Computed values

According to r²SCAN+rVV10, ordered K1.75Na0.25PbCl4 in Cm, no. 8 has a density of 3.35 g/cm3, a decomposition energy ΔE_d (compound minus competing phases) of 23 meV/atom and a cohesion energy of 3.38 eV/atom.

According to r²SCAN+rVV10, Na2SeO3 in P-3, no. 147 has a V/N of 13.6 Å3/atom. As measured, Na2SeO3 (P21/c) has a volume of 14.03 Å³/atom (293 K, diffraction).

According to r²SCAN, a (010)-oriented surface of Hf5Ge4 in Pnma, no. 62 (remark: on (010), next to Hf) has a r2SCAN activation energy for CH4 dissociation from the gas phase of 0.696 eV, a r²SCAN co-adsorption energy of adjacent CH4 fragments of -0.68 eV and a r2SCAN transition-state energy for CH4 dissociation of 0.70 eV.

At the r²SCAN+rVV10 level, Sr3CuAu2 in Cmcm, no. 63 shows a ΔE_f of -0.53 eV/atom.

At the r²SCAN+rVV10 level, Hf2Se in P6_3/mmc, no. 194 shows an incompressibility of 128 GPa.

At the r²SCAN level, CaLaPd2In4 in Amm2, no. 38 shows an elastic shear modulus of 30 GPa and an elastic modulus of 78 GPa.

At the r²SCAN+U level, V4O7 in P-1, no. 2 shows a density of 4.69 g/cm3 and a decomposition energy ΔE_d (compound minus competing phases) of -1 meV/atom.

According to r²SCAN, a (201)-oriented surface of La8Sc7SbO24 in P-1, no. 2 (remark: perhaps lowered by a distortion) has a surface energy σ of 1.04 J m-2.

According to r²SCAN, a (101)-oriented surface of CdIn2Se4 in I-42m, no. 121 has a surface energy σ of 0.48 J m-2.

At the r²SCAN level, the (041) surface of La3Ni2Si3 in Cmcm (no spin) shows a surface energy σ of 1.06 J m-2.

At the r²SCAN level, a (311)-oriented surface of double perovskite Sr2CoNbO6 in Fm-3m, no. 225 (NSP calculation) shows a surface energy σ of 1.51 J m-2.

According to r²SCAN, InAlBiAs in I2_12_12_1, no. 24 has a ΔE_f of -0.22 eV/atom.

At the r²SCAN level, Lu8Y7FeO16(O2)8 in Cm, no. 8 (remark: the magnetic order is undecided) shows a magnetic moment of 0.10 μB/atom.

At the the study of doping limits (r²SCAN, against HSE06's band edges) level, ordered BePbAs0.5P1.5 in C2, no. 5 shows an E_CBM − E_pin for n-type doping of -0.01 eV.

At the PBE0 level, SrSi7N10 in Pc, no. 7 shows a ΔE_f of -1.21 eV/atom.

According to r²SCAN+rVV10, CaMg8Ga4 in I4/mmm, no. 139 has a density of 3.16 g/cm3, a decomposition energy ΔE_d (compound minus competing phases) of 46 meV/atom, a cohesion energy of 2.39 eV/atom and a D(E_F) of 0.34 per eV per atom.

According to r²SCAN+U, a neutral O-site vacancy in Mg3(AsO4)2 in Cmce, no. 64 has a change in net magnetic moment per vacancy of 0.00 Bohr magnetons.

At the PBEsol level, SrCu2Ga in R-3m shows a magnetic moment of 0.00 μB/atom.

At the r²SCAN level, Sr2TcO4 in I4/mmm, no. 139 shows a ΔE_f of -2.62 eV/atom.

At the r²SCAN level, Ag7In(P2O7)4 in C2, no. 5 (remark: the magnetic order is undecided) shows a magnetic moment of 0.00 μB/atom.

At the band alignment in G0W0 (on r²SCAN's bands) level, a (100)-oriented surface of KCl shows a G0W0 ionization potential of the most stable surface of 8.85 eV and an E_vac − E_CBM (G_0W_0) of 0.25 eV. Experiment gives KCl (Fm-3m) an ionisation energy of 8.72 eV (photoelectric threshold) and an electron affinity of 0.6 eV (published photoelectric threshold minus luminescence-excitation gap).

According to r²SCAN, BaLu2O4 in Pnma, no. 62 has a degree of elongation of the equilibrium particle shape of 1.11, a flatness of the equilibrium crystal habit of 1.018, a Wulff area fraction of the main facet family of 21 %, a mean surface energy of the equilibrium morphology of 1.12 J m-2, a 5 nm particle formation energy of -3.443 eV/atom and a sphericity of the Wulff shape of 0.93.

At the HSE06 level, Be2Sn2As3P in C2 shows a theoretical direct band gap of 1.52 eV.

At the r²SCAN+rVV10 level, a (100)-oriented surface of Ag2SiS3 in P2_1/c, no. 14 shows a surface energy σ of 0.46 J m-2.

According to r²SCAN+rVV10, a neutral S-site vacancy in ordered MgTe0.8S0.2 in I-4m2, no. 119 (sulfur-rich environment) has a formation energy of 4.73 eV.

According to r²SCAN+rVV10, Tb3InS in Pnma, no. 62 (remark: 4f moments left out) has a maximum local magnetic moment of 0.11 Bohr magnetons, a saturation magnetisation μ_0M_s of 0.00 T and a magnitude of the spin polarisation of the Fermi-level density of states of 0.00 %.

According to r²SCAN, ErV3O9 in C2/c, no. 15 has an incompressibility of 30 GPa.

At the r²SCAN+rVV10 level, TaS3 in C2/m, no. 12 shows an exfoliation energy without dispersion correction of 3.9 meV/Å².

According to r²SCAN+U, double perovskite LiLa2MoO6 has a magnetic moment of 0.10 μB/atom.

At the an optimally tuned hybrid with spin-orbit coupling level, K2Ga4O7 in P-31m shows a theoretical bandgap energy of 6.09 eV.

According to r²SCAN, Cu4Hg8PtGa3S16 in I-4, no. 82 has an elastic shear modulus of 23 GPa and an elastic modulus of 61 GPa.

At the r²SCAN level, Tl2Cu2Zr3Se8 in C2/m shows an optical dielectric constant calculated with r2SCAN of 10.88.